DFT results

LAK run on zinc-blende GaAs (F-43m) finished: ΔHf = -0.48 eV per atom; vs experiment: formation enthalpy -71 kJ/mol (298 K)
HSE06 run on half-Heusler TiPtSn finished: computed minimum vertical gap between the valence and conduction bands = 2.21 eV
r2SCAN+D4 run on Pb7O4(BO3)Br3 (C2/c) finished: ΔHf = -1.48 eV per atom
vdW-DF2 run on hexacarbonylchromium (Pnma) finished: cell length a = 11.650 Å, lattice parameter b = 11.042 Å, lattice constant c = 6.274 Å; vs experiment: a = 11.769, b = 11.092, c = 6.332 Å (diffraction, on the paper's own axes)
r2SCAN+D3 run on Bi2Hg3S2Cl8 (C2/m) finished: cell length a = 13.025 Å, lattice parameter b = 7.428 Å, lattice constant c = 9.296 Å, β = 117.21 degrees; vs experiment: a = 12.938, b = 7.383, c = 9.261 Å (on the paper's own axes)
BLYP run on Co2Si (Pnma) finished: cell length a = 5.050 Å, lattice parameter b = 3.746 Å, lattice constant c = 7.094 Å; vs experiment: a = 4.918, b = 3.738, c = 7.109 Å (diffraction, on the paper's own axes)
revTPSS run on Ta4AlC3 MAX phase finished: ΔHf = -0.66 eV per atom
r²SCAN run on PbBi2S4 (Pnma) finished: elastic stiffness coefficient c33 = 80.2 GPa, elastic stiffness coefficient c44 = 31.3 GPa, elastic stiffness coefficient c66 = 12.2 GPa
vdW-DF2 run on NaCaB5O6(OH)6·5H2O (P-1) finished: average volume per atom = 8.9 Å³ per atom; vs experiment: volume 8.61 Å³/atom (diffraction)
LAK run on GdNi (Cmcm) finished: net magnetization = 3.77 Bohr magnetons per atom; vs experiment: saturation moment per atom 3.7 μB (bulk magnetization)
BEEF-vdW run on TlCuSe2 (I-42d) finished: ΔHf = -0.21 eV per atom; vs experiment: formation enthalpy -97.91 kJ/mol (298 K, EMF with Cu4RbCl3I2 solid electrolyte)
OFR2 run on γ-germanium nitride finished: average volume per atom = 10.0 Å³ per atom
r²SCAN run on gamma-Si3N4 (Fd-3m) finished: cell length a = 7.720 Å; vs experiment: a = 7.738 Å (cubic spinel (gamma), powder, quoted from earlier experiment)
PBE0, Reuss's bound, as under hydrostatic pressure run on tetragonal cerium vanadate (I4_1/amd) finished: compression modulus = 113 GPa; vs experiment: bulk modulus 112 GPa (powder, high-pressure XRD)
optB88-vdW run on Ba2SmInSe5 (Cmc2_1) finished: average volume per atom = 30.5 Å³ per atom; vs experiment: volume 29.67 Å³/atom (153 K, diffraction)
B3LYP run on Eu3Fe5O12 (Ia-3d) finished: cell length a = 12.593 Å; vs experiment: a = 12.498 Å (garnet)